At the r2SCAN meta-GGA level, TaZnGaAl (No. 119) shows a mean atomic volume of 15.4 Å^3/atom.
According to r2SCAN meta-GGA, AgBSe2 (No. 9) (pressure: 4 GPa) (remark: doubtful: this method may have relaxed the cell to another structure than the given one) has a mean atomic volume of 19.9 Å^3/atom.
At the r2SCAN meta-GGA level, CsYSe2 (No. 164) shows a mean atomic volume of 32.9 Å^3/atom.
At the HSE06 hybrid DFT level, KNaTa2O6 (No. 225) (-4.5% equibiaxial strain in (001)) shows a mean atomic volume of 11.6 Å^3/atom.
According to rev-vdW-DF2, WTe2 (No. 160) has a mean atomic volume of 25.8 Å^3/atom.
At the r2SCAN meta-GGA level, Pt3Cu (No. 139) shows a mean atomic volume of 14.5 Å^3/atom.
At the MACE-MPA-0 (machine-learned potential) level, Na2PbHgCl6 (No. 146) ([1-100] axis strained uniaxially by -0.75%) shows a mean atomic volume of 28.1 Å^3/atom.
According to r2SCAN meta-GGA, Zr2CS MAX phase (-3% equibiaxial strain in (10-10)) has a mean atomic volume of 14.9 Å^3/atom. Measurements on unstrained Zr2CS (P63/mmc) find a volume of 15.12 Å³/atom (diffraction).
According to PET-MAD-S 1.6 (machine-learned potential), Ge4SnSSe4 (No. 160) (remark: doubtful: it relaxed to a cell whose proportions differ from the given one's by over 8%) has a mean atomic volume of 24.2 Å^3/atom.
According to Stillinger-Weber (force field), Cd2Hg2ZnSe5 (No. 160) has a mean atomic volume of 26.8 Å^3/atom.
According to DFT (PBEsol), Ir2RhZn (Pmm2) has a mean atomic volume of 13.7 Å^3/atom.
At the OFR2 level, HfNi2Cu (No. 123) shows a mean atomic volume of 13.1 Å^3/atom.